vdW-DF2 gives the neutral In_i defect in La3RhPt2In3 [P31m, #157] (27-atom cell) (remark: doubtful: a label or description may not fit the structure that was computed) a density of states within about 0.4 eV of the Fermi level of 0.621 states/eV per atom.

MEAM (force field) gives Fe4Co3Mn [Pmmm, #47] a volume of 12 Å³/atom.

HSE06 hybrid DFT gives Au6Ag5Sn(010) [C2/m, #12] (8.7 Å film) (remark: doubtful: it includes the strain energy of another functional's geometry) a surface energy of 0.9 J/m2.

SOGGA gives a thin film exposing the (010) face of VNi2Ge (about 8 Å thick (on the ordered crystal's own axes)) a work function of 4.6 eV.

DFT (PBEsol) predicts that the Au_Fe defect in Heusler MnFe2Si (1 in 16) has a density of states within about 0.4 eV of the Fermi level of 0.840 states/eV per atom, a spin polarisation near the Fermi level of 76.72 %, a net spin moment of the cell of 27.02 μB and a largest spin moment on one atom of 2.552 μB.

As measured, undoped GaTaO4 (P2/c) has a band gap of 4.61 eV (powder, diffuse reflectance). HSE06 hybrid DFT gives the neutral O_i defect in GaTaO4 [Pnc2, #30] (24-atom cell) a theoretical widest gap near the Fermi level of 5.235 eV and a theoretical gap between filled and empty levels of 5.235 eV.

DFT (PBEsol) predicts that the Au_Ir defect in IrCoCu2Al6 [P3m1, #156] (1 in 4) has a density of states within about 0.4 eV of the Fermi level of 0.256 states/eV per atom.

DFT (PBEsol) predicts that the Pb_Ag defect (site 2 of 4) in Ag7Cu2 [P-3m1, #164] (1 in 28) has a density of states within about 0.4 eV of the Fermi level of 0.293 states/eV per atom.

r2SCAN meta-GGA gives PtPdAgGa [P4mm, #99] a density of states within about 0.4 eV of the Fermi level of 0.250 states/eV per atom.

HSE06 hybrid DFT gives the Cd_Zn defect in Sc4CoZnGa2 [R-3m, #166] (1 in 4) a density of states within about 0.4 eV of the Fermi level of 0.357 states/eV per atom, a spin polarisation near the Fermi level of 0.23 %, a net spin moment of the cell of 2.962 μB and a largest spin moment on one atom of 1.884 μB.

DFT (PBEsol) gives the neutral Al_Co defect (site 1 of 2) in VCo4Al5 [P4/mmm, #123] (40-atom cell) a density of states within about 0.4 eV of the Fermi level of 0.529 states/eV per atom.

HSEsol gives the neutral V_La defect in LaPtInGa2 [P4/nmm, #129] (30-atom cell) a density of states within about 0.4 eV of the Fermi level of 0.402 states/eV per atom.

r2SCAN meta-GGA gives the Rh_Fe defect in CoFe [Pm-3m, #221] (1 in 16) (remark: doubtful: it includes the strain energy of another functional's geometry) a substitution energy of 0.7 eV.

HSE03 gives Rb2ScInBr6 [R-3] a theoretical widest gap near the Fermi level of 3.356 eV and a theoretical gap between filled and empty levels of 3.356 eV.

MS1 predicts that the Se_B defect (site 3 of 3) in hP12-WB2 [P6_3/mmc, #194] (1 in 32) has a density of states within about 0.4 eV of the Fermi level of 0.265 states/eV per atom.

HSE06 hybrid DFT gives Al6PAs5 [C2, #5] a theoretical band gap of 2.0 eV.

HSE06+D3 gives a two-dimensional crystal of WMo2Se3Te3 [Cm, #8] (2 layers) a theoretical band gap of 1.5 eV.

r2SCAN+D4 gives the neutral V_Si defect (site 2 of 2) in Cu2Si [P-62m, #189] (27-atom cell, Si-rich) a formation energy of -0.3 eV.

HSEsol gives ZrRuPdGa(100) [I-4m2, #119] (8.4 Å film) (remark: doubtful: it includes the strain energy of another functional's geometry) a surface energy of 2.2 J/m2.

Experimentally, undoped Mg2PN3 (Cmc21) has an optical gap of 5.0 eV (at an unstated temperature, by diffuse reflectance spectroscopy). DFT (PBEsol) gives the Co_P defect in Mg2PN3 [Cmc2_1, #36] (25% Co) a theoretical widest gap near the Fermi level of 1.992 eV and a theoretical gap between filled and empty levels of 0.471 eV.

r2SCAN meta-GGA gives CuPbF6 [R-3, #148] a lattice constant a of 5.257 Å, a lattice constant c of 14.19 Å, a density of 5.644 g/cm³, a mean distance to the nearest neighbour of 1.981 Å and a shortest distance between two atoms of 1.963 Å.

SCAN+rVV10 predicts that Rb2ScAlF4Cl4 [I4/mmm] has a volume of 21 Å³/atom.

r2SCAN meta-GGA gives the (10-10) surface of Sc3O [R-3c] (6.4 Å film) a surface energy of 1.3 J/m2.

r2SCAN+rVV10 gives Ni substituting for Zn in zinc-blende ZnSe [F-43m] (6.25% Ni) a net spin moment of the cell of 2 μB and a largest spin moment on one atom of 1.303 μB.